First-principles data

| Formula | Space group | System | observed | Method | Volume per atom [A^3/atom] |
|---|---|---|---|---|---|
| CeYPaO<sub>6</sub> | P3m1 | - | - | r2SCAN | 13.2 |
| Ba<sub>4</sub>TiIr<sub>2</sub>O<sub>12</sub> | R-3m | - | - | PBE0 | 13.6 |
| Sr<sub>5</sub>As<sub>2</sub>O<sub>2</sub> | Ima2 | - | - | r2SCAN | 26.9 |
| NbCr<sub>3</sub>C<sub>3</sub> | R3m | - | - | r2SCAN | 10.6 |
| ErFeZn<sub>2</sub> | Cmm2 | - | - | r2SCAN | 17.5 |
| ordered Sn<sub>0.5</sub>Ge<sub>0.25</sub>Si<sub>0.25</sub> | P2<sub>1</sub>/m | - | - | r2SCAN | 28.6 |
| Ni2GaAl3O8 | C2221 | - | - | r2SCAN | 9.4 |
| Cu<sub>2</sub>GeSb<sub>2</sub>S<sub>6</sub> | Cmc2<sub>1</sub> | spin-restricted | - | optB86b-vdW | 23.5 |
| BaPdO<sub>2</sub> | Pnma | - | - | r2SCAN | 18.8 |
| Cu<sub>5</sub>NbO<sub>4</sub> | P4/n | - | - | r2SCAN | 12.9 |
| Cu2RuO6 | Pbcn | - | - | r2SCAN | 9.8 |
| Pa<sub>2</sub>SbTe | P6<sub>3</sub>/mmc | - | - | r²SCAN+rVV10 | 29.2 |
| Ba<sub>2</sub>As | I4/mmm | - | volume = 38.07 Å³/atom (diffraction) | r²SCAN+rVV10 | 37.0 |
| Ni<sub>2</sub>FeF<sub>7</sub> | P4/mmm | - | - | r²SCAN+U | 13.5 |
| Sr<sub>2</sub>Ga<sub>2</sub>Te<sub>5</sub> | Pbca | - | - | r2SCAN | 33.7 |
| Y2CoNi9 | Cmmm | - | - | r2SCAN | 13.3 |
| LiP (lithium monophosphide) | P2<sub>1</sub>/c | - | volume = 15.58 Å³/atom (diffraction) | r2SCAN | 15.7 |
| Zr7B3 | Cmcm | - | - | r2SCAN | 17.4 |
| Co6B | Pmmn | - | - | r2SCAN | 10.1 |
| Ge<sub>3</sub>Se<sub>4</sub> | P-1 | - | - | r2SCAN | 30.0 |
| HfTaC2 | R-3m | - | - | r2SCAN | 11.7 |
| HfSn3O5 | P21/c | - | - | r²SCAN+rVV10 | 15.2 |
| CoGaSb2 | Cmcm | - | - | r²SCAN+rVV10 | 21.0 |
| YPt<sub>7</sub>In<sub>2</sub> | I4/mmm | - | - | r2SCAN | 18.7 |
| BaTh2P2Se2 | I-4 | - | - | r²SCAN+rVV10 | 26.1 |
| orthorhombic silver difluoride | - | - | volume = 13.59 Å³/atom (diffraction) | r2SCAN | 13.9 |
| La2Fe11Ir6 | R-3m | - | - | r2SCAN | 15.6 |
| NiFeAl<sub>2</sub>S<sub>5</sub> | Pnma | - | - | r²SCAN+rVV10 | 18.5 |
| TaMn<sub>2</sub>SiC<sub>2</sub> | P6<sub>3</sub>/mmc | - | - | r2SCAN | 11.2 |
| K<sub>4</sub>Ag<sub>6</sub>BaF<sub>24</sub> | P1 | - | - | r2SCAN | 17.1 |
| Sr<sub>5</sub>PtC<sub>2</sub>S<sub>2</sub> | Cm | - | - | r2SCAN | 28.3 |
| RuSi<sub>2</sub>O<sub>6</sub> | P-31m | - | - | r2SCAN | 8.7 |